Simulation summary

| compound | space group | system | functional | remark | result | experimental value |
|---|---|---|---|---|---|---|
| YGeTaO6 | P312 | - | PBEsol | - | ΔH_f -2.8 eV per atom | - |
| Cs2ZnSi | Cmcm, No. 63 | - | LDA | doubtful: it includes the strain energy of another functional's geometry | ΔH_f -0.1 eV per atom | - |
| VCu8 | I4/mmm | - | PBEsol+DMFT | - | largest local d moment surviving at long times in the paramagnet 2.782 μ_B; instantaneous d-shell moment (maximum over sites) 3.117 μ_B | - |
| CaRhS3 | Cmcm, No. 63 | - | SevenNet-l3i5 (machine-learned potential) | doubtful: it relaxed to a cell whose proportions differ from the given one's by over 8% | frequency of the lowest Γ-point optical mode (negative values denote imaginary frequencies) 65.54 cm-1 | - |
| SrMnCl4 | P2/m | - | r2SCAN+rVV10 | doubtful | electron effective mass 1.55 m0 | - |
| HfZrSe2Te2 | C2/m, No. 12 | - | HSE06+D3(BJ) | - | volume per atom 26 Å3/atom | - |
| Ti6ZnSn | P4/mmm, No. 123 | +0.75% isotropic strain within the (001) plane | PBEsol+DMFT | - | largest local d moment surviving at long times in the paramagnet 0.290 μ_B; instantaneous d-shell moment (maximum over sites) 1.713 μ_B; quasiparticle mass enhancement 1/Z 1.305 | - |
| BaMg2O3 | Immm, No. 71 | - | HSE06 | - | computed band gap 4.7 eV | - |
| Y6Si2PTe3 | C2/m | +3% biaxial strain in the (001) plane, other dimensions held | r2SCAN | - | density of states within about 0.4 eV of the Fermi energy 0.244 states/eV per atom; elastic strain energy 22.88 meV atom⁻¹; average of the two in-plane principal stresses (tension taken as positive) 4.273 GPa | - |
| K2SnSeTe | P21/m, No. 11 | - | r2SCAN | - | volume per atom 39 Å3/atom | - |
| RbTlSc2Te4 | P-6m2, No. 187 | - | r2SCAN | - | Debye temperature Θ_D from the average sound velocity 195.0 K | - |
| As2Sb2Te3 | R-3m, No. 166 | - | optB88-vdW | doubtful: it includes the strain energy of another functional's geometry | ΔH_f 0.0 eV per atom | - |
| InB4Sb5 | Imm2 | - | PET-OMat-S (machine-learned potential) | - | bulk modulus K 77 GPa | - |
| W3Cu2Al4 | C2/m, No. 12 | - | PET-OMAD-S (machine-learned potential) | - | volume per atom 14 Å3/atom | - |
| Sc6RuTe2 | P-62m | -2.25% uniaxial strain along [1-100] | PBEsol | - | volume per atom 21 Å3/atom | - |
| In2VAsO8 | I-4, No. 82 | - | CHGNet 0.3.0 (machine-learned potential) | - | bulk modulus K 123 GPa | - |
| Si4GeSn3 | P3m1, No. 156 | -1.6% isotropic strain within the (0001) plane | r2SCAN | - | strain component in the direction normal to (0001) 0.629 % | - |
| Mg2MnIBr5 | Cm, No. 8 | AFM, alternating (110) planes | r2SCAN | - | maximum local spin moment 4.594 μ_B | - |
| rocksaline MgMoN2 | - | - | OFR2 | - | ΔH_f -1.1 eV per atom | - |
| 1T-platinum(IV) sulfide | P-3m1, No. 164 | - | rVV10 | - | volume per atom 19 Å3/atom | volume = 18.26 Å³/atom (diffraction) |
| C10H6Br2N2O4 | P-1, No. 2 | pressure: 1 GPa | optB88-vdW | - | computed band gap 1.3 eV | - |
| CdGeTeO6 | P312, No. 149 | - | HSE12s | - | computed minimum vertical band gap 4.761 eV | - |
| Hg2Sn4Se5Te | P3m1, No. 156 | - | PET-OMAD-S (machine-learned potential) | - | ΔH_f -0.3 eV per atom | - |
| Sc2Pd9Ga | P4/mmm, No. 123 | - | BEEF-vdW | - | density of states within about 0.4 eV of the Fermi energy 0.669 states/eV per atom | - |
| Ti2CoPt2CuAl2 | P-4m2, No. 115 | [001], [100] shear strain component = +1.5% | r2SCAN | not the ground state | magnetization M 0.3 μB/atom | - |
| cubic silver(I) phosphate | - | +0.8% [001] uniaxial strain | r2SCAN | - | lowest photon energy hν with α ≥ 10 μm⁻¹ 4.140 eV; reflectance (589 nm) 12.54 %; real refractive index (589 nm) 2.095; Im(ñ) at 589 nm 0.057; real refractive index (193 nm) 2.012; Im(ñ) at 193 nm 0.947 | unstrained Ag3PO4 (P-43n): refractive index = 1.975 (powder, at 589 nm, grain immersion in index oils) |
| TiRu3 | Pm-3m | - | r2SCAN+SOC | - | volume per atom 14 Å3/atom | - |
| Mg2Cd3S5 | I-4m2 | - | CHGNet 0.3.0 (machine-learned potential) | - | single-crystal elastic constant C44 21.17 GPa; VRH Poisson's ratio 0.390; polycrystalline longitudinal sound velocity 4.248 km/s; polycrystalline transverse sound velocity 1.806 km/s; Debye temperature Θ_D from the average sound velocity 208.0 K | - |
| LiNbO3-type zinc tin trioxide | R3c, No. 161 | - | PBEsol | - | Voigt–Reuss–Hill shear modulus 76.21 GPa; VRH-averaged elastic modulus E 200.7 GPa; single-crystal elastic constant C11 312.9 GPa; single-crystal elastic constant C12 150.4 GPa; single-crystal elastic constant C13 122.8 GPa | - |
| Pb2CSn | Ama2, No. 40 | +1.5% isotropic strain within the (001) plane | PBEsol | - | density of states within about 0.2 eV of the Fermi energy 0.342 states/eV per atom; elastic strain energy 3.199 meV atom⁻¹; average of the two in-plane principal stresses (tension taken as positive) 1.474 GPa | - |
| RbLi3S2 | C2/m, No. 12 | +2.25% isotropic strain within the (100) plane | HSE06 | - | computed minimum vertical band gap 4.075 eV; elastic strain energy 2.743 meV atom⁻¹; average of the two in-plane principal stresses (tension taken as positive) 1.005 GPa | - |
| germanium oxide | C2/m, No. 12 | +0.5% [001] uniaxial strain | DD-RSH-CAM+SOC | - | computed band gap 9.4 eV | unstrained GeO2 (rutile, P42/mnm): band gap = 4.68 eV |